crystal	space group	case	theory	equilibrium volume V_0 (GGA-PBE) [Å3/atom]	ΔE_f (PBE) [eV atom⁻¹]	measured
monoclinic calcium monoaluminate	#11	compare: structure	DFT (PBE)	11.08	-3.013	CaAl2O4 (P21/c): volume = 12.73 Å³/atom (diffraction); CaAl2O4 (orthorhombic): formation enthalpy = -2326 kJ/mol, or -3.444 eV/atom